Calculated properties

Compound  Space group  Case  Method  Remark  Result  observed
HfCuPb  P6_3/mmc, No. 194  -  PET-OMat-S (machine-learned potential)  -  volume 19.5 Å³ per atom  -
CdSiN2  I-42d, No. 122  under biaxial strain of -2.4% in the (001) plane  HSE  -  computed smallest direct gap 3.801 eV; hole mass (harmonic mean over directions) 0.978 m_e; energy relative to the unstrained cell 10.19 meV/atom; mean in-plane stress, positive in tension -5.863 GPa  -
CaH2  Fm-3m  -0.5% biaxial strain in the (001) plane  mBEEF  -  energy relative to the unstrained cell 0.145 meV/atom; mean in-plane stress, positive in tension -0.548 GPa  -
CH3N3O2Se  P-1, No. 2  under biaxial strain of +0.8% in the (010) plane  HISS  -  computed smallest direct gap 5.900 eV  -
NaMnO2  P-1, No. 2  -  TASK  -  largest spin moment on one atom 3.793 μB  ordered moment 2.92 μB (for Mn, neutron powder diffraction)
SnPt2Se6  C2/m, No. 12  -  r²SCAN+D3(BJ)  -  hole mass (harmonic mean over directions) 0.479 m_e  -
KGa6  Pm-3m  -  PET-OMAD-S (machine-learned potential)  -  shear modulus (Hill average) 9.81 GPa; Young's modulus (Hill average) 27.03 GPa; elastic constant C11 82.66 GPa; elastic constant C12 13.87 GPa; elastic constant C44 2.68 GPa; Poisson's ratio (Hill average) 0.378  -
Pd2AgSn  P4/mmm, No. 123  -  PET-OMat-S (machine-learned potential)  without LO-TO splitting  top optical phonon 171 cm⁻¹  -
ZnTiGeO5  C2/c, No. 15  -  HSE  -  computed band gap 4.56 eV  -
Hf2FeCo3  P63/mmc  -  GGA-PBEsol  -  volume 13.0 Å³ per atom  -
Co5AlCu  I4mm, No. 107  under biaxial strain of +0.8% in the (001) plane  GGA-PBEsol  -  density of states within about 0.2 eV of the Fermi level 1.095 states/eV per atom; spin polarisation near the Fermi level -61.56 %; largest spin moment on one atom 1.710 μB; energy relative to the unstrained cell 0.434 meV/atom; mean in-plane stress, positive in tension 0.850 GPa  -
Ta5Ru  C2/m, No. 12  under biaxial strain of -1.5% in the (001) plane  GGA-PBEsol  -  volume 16.6 Å³ per atom  -
Cr2AuSe4  Fd-3m, No. 227  tetrahedral spin order  r²SCAN  -  net moment 0.00 μB per atom  -
YGaCO  P6_3mc, No. 186  -  HSE06+BSE  -  median energy of the optical transitions 5.401 eV  -
Ca2AuC  Cmcm, No. 63  -  r²SCAN  -  energy of formation -0.02 eV per atom  -
PbCdSe2  P63mc  -4.5% uniaxial strain along [11-20], other dimensions held  DFT-LDA  doubtful  mean electron mass 0.23 electron masses  -
Na2ZnGeTe4  I-4, No. 82  -  r²SCAN  -  mean electron mass 1.10 electron masses  -
Mg3Au4Al  I4/mmm, No. 139  -  PET-MAD-S 1.6 (machine-learned potential)  -  elastic constant C44 47.95 GPa; Poisson's ratio (Hill average) 0.360; longitudinal speed of sound in a polycrystal 3.489 km/s; transverse speed of sound in a polycrystal 1.632 km/s; elastic Debye temperature 212.2 K  -
Al2NP  R3m, No. 160  at 8 GPa  HSE  -  computed smallest direct gap 0.344 eV  -
NbMoTe4  P-3m1, No. 164  -  HSE  doubtful: it includes the strain energy of another functional's geometry  energy of formation -0.43 eV per atom  -
FeCo3Pd  P1, No. 1  Cm configuration  GGA-PBEsol  -  lattice constant a 2.558 Å; lattice constant b 4.383 Å; lattice constant c 5.634 Å; density 9.760 g/cm³; mean distance to the nearest neighbour 2.456 Å  -
V3InGa2O9  P2_1, No. 4  -  r²SCAN  -  net moment 0.40 μB per atom  -
Ru2NiSn3  Cmmm, No. 65  at the lattice parameters of Fe2NiSn3  HSE  -  net moment 0.28 μB per atom  -
Ga3Al2SbN3As3  P31m  -  GGA-PBEsol  -  energy of formation -0.03 eV per atom  -